Calculated properties

Task: estimate the r2SCAN result for Ni5Si3 [Pmmn, #59].
Answer: volume 10.8 A^3/atom

Q: What does r2SCAN give for As4MgSn2Zn [I-4, #82]?
A: The volume is 26.5 A^3/atom.

Q: What does r2SCAN give for V9Hg2B16 [P-6m2]?
A: The volume is 9.0 A^3/atom.

Q: What does r2SCAN give for Mg12Nd [I4/mmm, #139]?
A: The volume is 23.9 A^3/atom.
Measurements on it find a volume of 24.24 Å³/atom (diffraction).

Q: What does PBEsol give for HfVSi [Pnma]?
A: The volume is 15.5 A^3/atom.

Task: estimate the r2SCAN+D4 result for La6C2As5H6 [R-3m, #166].
Answer: volume 20.4 A^3/atom

Task: estimate the r2SCAN result for Ge2Ir2OsTi2 [R3m, #160].
Answer: volume 15.4 A^3/atom

Task: estimate the r2SCAN result for IrPt3Sb4 [P-3m1].
Answer: volume 20.5 A^3/atom

Task: estimate the HSEsol result for O12Sc6Te [R-3, #148].
Answer: volume 11.1 A^3/atom

Q: What does r2SCAN+rVV10 give for antifluorite Li2S?
A: The volume is 15.2 A^3/atom.
In the lab, it shows a volume of 15.62 Å³/atom (diffraction).

Task: estimate the r2SCAN result for KSr4P2I3 [R-3m].
Answer: volume 36.2 A^3/atom

Q: What does r2SCAN give for AsInSeZn [Pmn21, #31]?
A: The volume is 25.6 A^3/atom.

Q: What does r2SCAN give for Al4LiMgO16V6 [R-3m, #166]?
A: The volume is 9.8 A^3/atom.

Task: estimate the r2SCAN result for BIr2 [P63/mmc, #194].
Answer: volume 11.8 A^3/atom

Task: estimate the PBEsol result for C2Sn2TaV2 [R-3m, #166].
Answer: volume 13.9 A^3/atom

Task: estimate the PBEsol result for Sc17Zr18Re [P312].
Answer: volume 22.4 A^3/atom

Task: estimate the r2SCAN result for Ca2Cu9O36Ru4Ti8 [Immm, #71].
Answer: volume 10.2 A^3/atom

Q: What does HSE06 give for Ca6GeO8 [Fm-3m, #225]?
A: The volume is 13.8 A^3/atom.

Task: estimate the r2SCAN result for N2ScTi [Fd-3m, #227].
Answer: volume 10.3 A^3/atom

Task: estimate the r2SCAN result for BCo2Fe [Pnma, #62].
Answer: volume 9.5 A^3/atom

Task: estimate the r2SCAN result for RhTa [Pmma, #51].
Answer: volume 15.7 A^3/atom

Q: What does r2SCAN+rVV10 give for β-MnO2?
A: The volume is 9.1 A^3/atom.
As measured, it has a volume of 9.25 Å³/atom (diffraction).

Q: What does r2SCAN give for NaO3W [Pnma, #62]?
A: The volume is 11.5 A^3/atom.
Measurements on NaO3W (Pm-3m) find a volume of 11.41 Å³/atom (diffraction).

Task: estimate the r2SCANh result for Mg23O48SnW8 [P1, #1].
Answer: volume 10.3 A^3/atom

Task: estimate the r2SCAN result for Au2CMo2O2 [R-3m, #166].
Answer: volume 12.9 A^3/atom

Task: estimate the HSEsol result for CuInO8W2 [C2/c, #15].
Answer: volume 11.4 A^3/atom
Measurements on it find a volume of 11.68 Å³/atom (diffraction).

Q: What does r2SCAN give for N16Zr15 [P-1, #2]?
A: The volume is 12.3 A^3/atom.

Task: estimate the r2SCAN+U result for Ni9O14 [C2, #5].
Answer: volume 10.2 A^3/atom

Q: What does HSE06 give for TeO3 [P21/m]?
A: The volume is 12.4 A^3/atom.
In the lab, TeO3 (R-3c) shows a volume of 11.35 Å³/atom (diffraction).

Q: What does r2SCAN give for Al2CuLiS4 [Cmc21, #36]?
A: The volume is 18.9 A^3/atom.

Task: estimate the r2SCAN result for C2O2Ti3 [R-3m, #166].
Answer: volume 11.1 A^3/atom

Q: What does r2SCAN+rVV10 give for Na2SeS4 [P21/c]?
A: The volume is 23.8 A^3/atom.